DFT results

[PBE] Sn3SiGe4 [P3m1] (remark: doubtful: it includes the strain energy of another functional's geometry): formation energy = 0.08 eV per atom
[PBEsol] GdAgGe [P-62m], +1.6% biaxial strain in the (0001) plane: DOS near EF (about ±0.2 eV) = 0.158 states/eV per atom, spin polarization near the Fermi level = -1.64 %, largest on-site spin moment = 6.809 μ_B, energy relative to the unstrained structure = 4.139 meV per atom, average of the two in-plane principal stresses (tension taken as positive) = 2.011 GPa
[PBEsol] ordered Hf0.5Zr0.5N [P4/mmm], -1% [100] uniaxial strain (remark: without LO-TO splitting): top zone-centre optical mode = 534 cm⁻¹
[PBEsol] WMo6 [R-3], -3% biaxial strain parallel to (0001): cell length a = 11.38 Å, lattice parameter c = 2.805 Å, theoretical density = 12.03 g/cm^3, ⟨dNN⟩ = 2.651 Å, smallest first-neighbour distance of molybdenum = 2.649 Å, d_max from Mo to its first coordination shell = 2.805 Å
[B3LYP] In3GaSe3S [P3m1], -3% biaxial strain in the (0001) plane: calculated min. direct gap = 2.178 eV
[MACE-MPA-0 (machine-learned potential)] ZrSSe, isolated sheet: in-plane ⟨Y2D⟩ = 63.69 N/m
[PBE] CuAuNiGa [F-43m]: DOS near EF (about ±0.2 eV) = 0.457 states/eV per atom, avg. Fermi velocity vF = 7.646 10⁵ m/s
[AM05] B2 MnAu [Pm-3m], +3% biaxial strain parallel to (111): net spin moment = 0.00 μB/atom
[PBEsol] ordered GaP0.5As0.5 [P3m1] (remark: without LO-TO splitting): top zone-centre optical mode = 350 cm⁻¹
[PBEsol] ordered Ta0.5Nb0.5N [P-6m2], P-6m2-ordered, unlike-pair fraction 25%: average volume per atom = 10.7 Å³/atom
[PBEsol] Ti4WN5 [Immm]: formation energy = -1.60 eV per atom
[PBEsol] Al8As7Bi [Pmm2]: G_VRH = 36.67 GPa, aggregate Young's modulus Y (VRH) = 93.16 GPa, Poisson's ratio (Hill) = 0.270, longitudinal wave velocity of the polycrystalline aggregate = 5.315 km/s, transverse wave speed cT in a polycrystalline solid = 2.983 km/s
[PBEsol] BaSr2Sn3O9 [P4/mmm]: effective mass of electrons = 0.19 m_e
[rev-vdW-DF2] MoO3 [Cmcm], +2% biaxial strain in the (010) plane (remark: doubtful: the gap is so narrow that the bands may be crossed or inverted): calculated min. direct gap = 0.811 eV; vs observed: MoO3 (orthorhombic alpha-MoO3, Pnma): smallest direct gap 3.2 eV (nanostructure, diffuse reflectance spectroscopy)
[LDA] Hf4Ta3 [Imm2], at 3 GPa: average volume per atom = 18.8 Å³/atom
[PET-OMat-S (machine-learned potential)] CaSi [Cmcm], in the unit cell of SrSi (remark: without LO-TO splitting): top zone-centre optical mode = 309 cm⁻¹; vs observed: CaSi (Cmcm): highest zone-centre phonon 355.9 cm⁻¹ (film, micro-Raman at room temperature)